Calculated properties

With PET-MAD-S 1.6 (machine-learned potential), we obtain for RaSrBiAsO6 [R3] a lowest optical phonon at the zone centre (negative if imaginary) of 55.07 cm⁻¹.

With SevenNet-l3i5 (machine-learned potential), we obtain for Sc2Cd [P63/mmc] an elastic constant C44 of 12.84 GPa, a Poisson's ratio (Hill average) of 0.369, a longitudinal speed of sound in a polycrystal of 3.982 km/s, a transverse speed of sound in a polycrystal of 1.812 km/s and an elastic Debye temperature of 212.8 K.

With PBEsol, we obtain for Li2LaBiSeS3 [Pm] a hole mass (harmonic mean over directions) of 0.373 m_e, a shear modulus (Hill average) of 16.92 GPa, a Young's modulus (Hill average) of 44.70 GPa, a highest zone-centre vibration of the computed cell of 273.7 cm⁻¹, an energy of mixing from Li2LaBiSe4 and Li2LaBiS4 in the P2/m structure of 9.014 meV/atom and a Poisson's ratio (Hill average) of 0.321.

Calculations on HfSnS3Se [Cm] with HSE06+D3(BJ) yield a volume of 22.2 Å³/atom.

With HISS, we obtain for Cd3Al3Sb3S2O [Cm] (remark: doubtful: the gap is so narrow that the bands may be inverted) a mean electron mass of 0.16 m_e.

Calculations on Sr3Ag2Cd2P4 [P-3m1] with PBEsol yield a shear modulus (Hill average) of 38.42 GPa, a Young's modulus (Hill average) of 95.63 GPa, an elastic constant C11 of 135.4 GPa, an elastic constant C12 of 46.38 GPa, an elastic constant C13 of 32.23 GPa and an elastic constant C33 of 86.81 GPa.

Calculations on CeCuOTe [P4/nmm] with MACE-MPA-0 (machine-learned potential) yield a volume of 19.6 Å³/atom.

Calculations on Pd7Zn [Fm-3m] with PBEsol yield a volume of 14.4 Å³/atom.

With PET-OMat-S (machine-learned potential), we obtain for AlCo2Ni [P4/mmm] a volume of 11.4 Å³/atom.

With PBEsol, we obtain for Mn4AlIn3 [I4/mmm] a bulk modulus of 113 GPa.

Calculations on CrRh3 [Pm-3m] with rVV10 yield an energy of formation of -0.10 eV/atom.

With HISS, we obtain for Fe3Ge [Fm-3m] (remark: doubtful: the run may have ended in a false, metastable or unconverged electronic or spin state) a volume of 12.7 Å³/atom. Experiment gives Fe3Ge (P63/mmc) a volume of 12.21 Å³/atom (diffraction).

Calculations on Ba3Lu2O7 [I4/mmm] with SG4 yield a density of states within about 0.4 eV of the Fermi level of 0.905 states/eV per atom.

Calculations on Sn2SiGe3 [P3m1] with r²SCAN+rVV10 yield a density of states within about 0.2 eV of the Fermi level of 0.032 states/eV per atom.

With PET-MAD-S 1.6 (machine-learned potential), we obtain for Ga3BP3Sb [Amm2] (remark: without LO-TO splitting) a top optical phonon of 599 cm-1.

With PET-OMat-S+D3(BJ) (machine-learned potential), we obtain for TePBr [P3m1] a bulk modulus of 32 GPa.

With BEEF-vdW, we obtain for SrAl2PtPb [I4mm] a density of states within about 0.2 eV of the Fermi level of 0.336 states/eV per atom.

With HSE06, we obtain for Zr2Ru [I4/mmm] a density of states within about 0.2 eV of the Fermi level of 0.733 states/eV per atom and a mean Fermi velocity of 4.221 10⁵ m/s.

Calculations on TaNiAl [Imma] with PBEsol (remark: without LO-TO splitting) yield a top optical phonon of 531 cm-1.

With HSE06+D3(BJ), we obtain for GdHBr2 [P63/mmc] (keeping the ErHBr2 lattice) a largest spin moment on one atom of 6.830 μB.

Calculations on LiCo2Ge [Fm-3m] with PET-OMAD-S (machine-learned potential) yield a longitudinal speed of sound in a polycrystal of 6.171 km/s, a transverse speed of sound in a polycrystal of 3.565 km/s and an elastic Debye temperature of 537.8 K.

With r2SCAN, we obtain for HfSi [Cmcm] a lattice constant a of 3.695 Å, a lattice constant b of 9.797 Å, a lattice constant c of 3.727 Å, a density of 10.17 g/cm³, a mean distance to the nearest neighbour of 2.558 Å and a shortest distance from Hf to another atom of 2.697 Å. In the lab, HfSi (FeB type, Pnma) shows a density of 10.27 g/cm³.

With HSE06, we obtain for In2GaAlN4 [Pm] a mean distance from the N site to its 4 nearest neighbours of 2.045 Å.

With r2SCAN, we obtain for CuIn2 [R-3m] a calculated band gap of 0.00 eV.